Computed values

Experiment gives Sb2S3 (antimonite, Pnma) a band gap of 1.7 eV. With DFT-HSE06, we obtain for Sb2S3 [C2/m] a computed band gap of 1.4 eV.

Calculations on ZnHg2PbTe4 [Pmm2] with DFT-HSE06 yield a computed band gap of 0.7 eV.

Calculations on SiO2 [Fd-3m] (uniaxial [001] strain of +1.2%) with DFT-PBEsol yield an energy relative to the unstrained cell of 0.575 meV/atom and a uniaxial stress, positive in tension of 0.997 GPa.

Experimentally, NiSi2 (Fm-3m) at ambient pressure has a volume of 13.17 Å³/atom (diffraction). Calculations on fluorite-type NiSi2 (at a pressure of 3 GPa) with DFT-PBE yield a volume of 13 Å³/atom.

With PBE+D3(BJ), we obtain for Ag5FI4 [I4/mmm] (remark: doubtful: the gap is so narrow that the bands may be crossed or inverted) a computed band gap of 0.1 eV.

In the lab, HfGeO4 (I41/a) shows a bulk modulus of 242 GPa (high-pressure angle-dispersive powder X-ray diffraction). With DFT-r2SCAN, we obtain for HfGeO4 [P-42_1m] a bulk modulus of 235 GPa.

With PET-MAD-S 1.6 (machine-learned potential), we obtain for ZrSiN2 [P4/mmm] (remark: without LO-TO splitting) a highest zone-center phonon of 563 cm-1.

With PET-OMat-S (machine-learned potential), we obtain for HgCd5Te6 [P3m1] a bulk modulus of 32 GPa.

With MACE-MPA-0 (machine-learned potential), we obtain for Pb4CGe3 [Amm2] a formation energy of 0.6 eV/atom.

With DFT-PBEsol, we obtain for Nb3V2N5 [R-3m] (at 2 GPa) a change in volume of -0.611 %.

With DFT-r2SCAN, we obtain for ZrTiCaSrO6 [F-43m] an electron effective mass of 0.63 m_e.

With DFT-PBE, we obtain for SnZrHfO6 [P3m1] (at a pressure of 2.5 GPa) a change in volume of -1.108 %.

Calculations on HfTiSi4 [Amm2] (+0.75% uniaxial strain along [100]) with LDA (VWN) yield a density of states within about 0.2 eV of the Fermi level of 0.240 states/eV per atom.

With DFT-PBEsol, we obtain for SnHfGe2O8 [Cmmm] a formation energy of -2.2 eV/atom.

Calculations on NaLiO8Cl2 [Amm2] (-2.4% biaxial strain in the (100) plane) with DFT-PBE yield an energy relative to the unstrained cell of 3.405 meV/atom and a mean in-plane stress, positive in tension of -1.301 GPa.

With PBE0, we obtain for TiZrHfPb3O9 [P3m1] a computed smallest direct gap of 4.888 eV.

With DFT-PBE, we obtain for SnTiBa2O6 [P4mm] ((001) biaxial strain, ε = +0.5%) an electron effective mass of 0.50 m_e.

Calculations on Fe5Co3Pt2 [P4/mmm] with DFT-PBEsol yield a volume of 12 Å³/atom.

With DFT-PBE, we obtain for a 2D slab of H3OBr a computed band gap of 5.2 eV.

With DFT-r2SCAN, we obtain for CuLaSTe [P2_1/c] ((010) in-plane biaxial strain of +1.5%, no out-of-plane cell relaxation) a computed band gap of 0.7 eV.

Calculations on Zn3Sb2 [Pn-3m] with AM05 (remark: doubtful) yield a density of states within about 0.2 eV of the Fermi level of 0.289 states/eV per atom.

Calculations on Zr3SrBa2O9 [Cmmm] with MACE-MPA-0 (machine-learned potential) yield a volume of 15 Å³/atom.

With PET-OMAD-S (machine-learned potential), we obtain for Sn2Cu3Ag3 [Pm] (uniaxial [010] strain of -1.5%) an energy relative to the unstrained cell of 0.981 meV/atom and a uniaxial stress, positive in tension of -1.352 GPa.

Experimentally, unstrained ZrO2 (Pca21) has a volume of 11.28 Å³/atom (diffraction). With DFT-PBE, we obtain for ZrO2 [Pca2_1] (uniaxial [001] strain of -1.6%) a volume of 12 Å³/atom.